{"formula": "TaSn3SSe7", "sg": "P3m1", "xc": "HSE06+D3(BJ)", "electronic density of states near the Fermi level (within about 0.4 eV) [states/eV per atom]": 0.158}
{"formula": "Sc2Pd2Pb", "sg": "P4/mbm", "case": "biaxial ε_∥ = -3%, (110) plane", "xc": "HSE", "remark": "doubtful", "electronic density of states near the Fermi level (within about 0.2 eV) [states/eV per atom]": 0.307}
{"formula": "TiS2", "sg": "R-3m", "case": "at p = 3 GPa", "xc": "rev-vdW-DF2", "electronic density of states near the Fermi level (within about 0.2 eV) [states/eV per atom]": 0.229, "avg. Fermi velocity v_F [10⁵ m/s]": 3.633}
{"formula": "C6H10N2O4", "sg": "Ibam", "case": "at 2 GPa", "xc": "HSE06+D3", "a-axis lattice constant [angstrom]": 8.193, "b [angstrom]": 12.10, "lattice constant c [angstrom]": 6.642, "volumetric mass density [g/cm³]": 1.756, "average nearest-neighbor distance [angstrom]": 1.123, "distance from oxygen to the closest atom in its first coordination shell [angstrom]": 1.256, "experimental value": "C6H10N2O4 (Ibam): a = 8.251, b = 12.409, c = 7.026 Å (single crystal, 293 K, single-crystal X-ray diffraction, on the paper's own axes)"}
{"formula": "Al5PtNi2", "sg": "I4/mmm", "case": "lattice parameters set to Fe5PtNi2 values", "xc": "HSE", "calculated bandgap energy [eV]": 0.0}
{"formula": "K2Ta2Se3S", "sg": "P3m1", "xc": "PET-OMat-S (machine-learned potential)", "lowest zone-centre optic mode frequency (negative when imaginary) [cm^-1]": 34.71}
{"formula": "dimorphite (As4S3)", "case": "+1% biaxial strain parallel to (001), zero out-of-plane strain", "xc": "SCAN", "electron band mass [m_0]": 1.11}
{"formula": "Ag2ZnSiO4", "sg": "I-4", "xc": "HSE", "calculated minimum direct band gap [eV]": 2.524, "50th-percentile optical transition energy [eV]": 10.21}
{"formula": "HfO", "sg": "P-62m", "xc": "GGA-PBEsol", "electronic density of states near the Fermi level (within about 0.2 eV) [states/eV per atom]": 0.033}
{"formula": "PbSiC3", "sg": "R3m", "xc": "rMS-RPBEl", "calculated bandgap energy [eV]": 0.0}
{"formula": "Bi3SbSe2Te4", "sg": "Pm", "case": "+2% biaxial strain in the (010) plane, other dimensions held", "xc": "r²SCAN50", "calculated minimum direct band gap [eV]": 2.373}
{"formula": "Mg3Cu2Zn2P4", "sg": "P-3m1", "case": "-1.6% uniaxial strain along [11-20]", "xc": "r²SCAN", "electronic density of states near the Fermi level (within about 0.4 eV) [states/eV per atom]": 0.054, "strain energy [meV/atom]": 1.776, "uniaxial normal stress (compression negative) [GPa]": -2.243}
{"formula": "V2Ni12Si7", "sg": "P-3", "xc": "GGA-PBEsol", "formation enthalpy [eV per atom]": -0.5}
{"formula": "MgVH6", "sg": "R-3m", "xc": "GGA-PBEsol", "average volume per atom [Å³/atom]": 7}
{"formula": "FeCo10Ni", "sg": "Pmm2", "xc": "HSE", "remark": "doubtful: the cell isn't fully relaxed", "calculated bandgap energy [eV]": 0.0}
{"formula": "Al4Zr2C5", "sg": "R-3m", "case": "biaxial ε_∥ = -0.75%, (10-10) plane", "xc": "r²SCAN", "calculated bandgap energy [eV]": 0.0}